r2SCAN+rVV10 gives RbTeS3 (P-1) an avg. Bader vol. (Rb) of 27.5 Å^3, an avg. Bader vol. (Te) of 23.7 Å^3 and an avg. Bader vol. (S) of 31.6 Å^3.

r2SCAN shifted to the HSE06 gap+SOC predicts that Bi14O20(SeO4) (P1) has an index of refraction at 9° to the b-axis for a wavelength of 589 nm of 2.40, a refractive index at 589 nm for light polarized at 7° to a of 2.40 and a refractive index n for 589 nm light polarised almost normal to the a–b plane of 2.42.

DFT (r2SCAN) gives CaMg12Zn5 (Immm) a formation energy of -0.03 eV atom⁻¹.

DFT (r2SCAN) predicts that SrPd4GaSn2 (R-3m) has an electric field gradient (EFG) Vzz at strontium nuclei of -1.48 ×10²¹ V/m², an EFG asymmetry parameter η at the Sr site of 0.00, a magnitude of the Sr quadrupole coupling constant of 10.9 MHz, a frequency of the uppermost Sr NQR line of 1.82 MHz, an electric field gradient (EFG) Vzz at gallium nuclei of -2.42 ×10²¹ V/m² and an EFG asymmetry parameter η at the Ga site of 0.00.

r2SCAN shifted to the HSE06 gap gives hexagonal lithium tetrahydroborate a direct absorption edge (α = 1 μm⁻¹) of 8.49 eV, a calculated onset energy in excess of the band gap Eg of 0.35 eV, a direct absorption edge (α = 10 μm⁻¹) of 8.49 eV, an α at 589 nm (direct transitions only) of 0.00 per μm and a maximum theoretical PV efficiency for a 0.5-micrometer-thick absorber (direct absorption only) of 0.0 %.

r2SCAN+rVV10 gives AgCmSe2 (P-421m) an atomic volume of 25.2 Å^3/atom.

r2SCAN+U shifted to the HSE06 gap predicts that Mn3O2(BO3) (Pbam) has a calculated onset energy in excess of the band gap Eg of 0.07 eV, a direct absorption edge (α = 10 μm⁻¹) of 1.98 eV, an α at 589 nm (direct transitions only) of 20 per μm and a maximum theoretical PV efficiency for a 0.5-micrometer-thick absorber (direct absorption only) of 24.5 %.

DFT (r2SCAN) gives Pd8AuAl2 (C2/m) an ε2 at 0.5 eV excluding the intraband (Drude) term of 59, an ε2 at 0.75 eV excluding the intraband (Drude) term of 49, an ε2 at 1 eV excluding the intraband (Drude) term of 44, an ε2 at 1.25 eV excluding the intraband (Drude) term of 31, an ε2 at 1.5 eV excluding the intraband (Drude) term of 25 and an ε2 at 2 eV excluding the intraband (Drude) term of 17.

DFT (r2SCAN) predicts that Nb2FeIr5 (Amm2) has a formation energy of -0.55 eV atom⁻¹.

r2SCAN+rVV10 gives Rb2Y2PaSe6 (C2/m) a valence-band separation Ev1 − Ev2 within the VBM spin channel of 1.82 eV and an E_VBM − E_VBM(opposite spin) of 1.73 eV.

DFT (r2SCAN) predicts that L12 scandium trialuminide has a formation energy of -0.48 eV atom⁻¹. Experiment gives it a formation enthalpy of -174 kJ/mol (L12 ordered cubic, 300 K).

hybrid DFT (HSE06) gives Ba2Zn(BO3)2 (R-3m) a calculated lowest direct bandgap of 5.66 eV and a calculated Eg (with SOC) of 5.66 eV.

r2SCAN+rVV10 predicts that TeSe (I4/m) has an atomic volume of 29.6 Å^3/atom.

r2SCAN+rVV10 predicts that Tl2PaI2Cl4 (C2/m) has a dNN(Pa–Cl) of 2.63 Å, a dNN(Pa–I) of 3.05 Å and a dNN(Tl–Cl) of 3.25 Å.

DFT (r2SCAN) predicts that Zr3Pd2 (P4/mbm) has a dNN(Zr–Pd) of 2.77 Å.

r2SCAN+U predicts that GdTi2O5 (Pbam) has an electric field gradient (EFG) Vzz at gadolinium nuclei of 14.1 ×10²¹ V/m², an EFG asymmetry parameter η at the Gd site of 0.99, a magnitude of the Gd quadrupole coupling constant of 433 MHz and a frequency of the uppermost Gd NQR line of 249 MHz.